Calculated properties

1. trigonal tin silicide Sn₃Si₅ in P3m1: PET-OMAD-S (machine-learned potential) volume 25.0 Å³/atom
2. hexagonal Zn₂SbI in P-6m2: revPBE volume 27.4 Å³/atom
3. chalcopyrite CuInS₂ in I-42d, +1.5% uniaxial deformation along [110]: PBEsol volume 20.9 Å³/atom; vs measured: unstrained CuInS2 (I-42d): volume = 21.22 Å³/atom (diffraction)
4. SnPbO2 in Cmc21, +3% biaxial strain in the (001) plane: vdW-DF-C09 volume 18.0 Å³/atom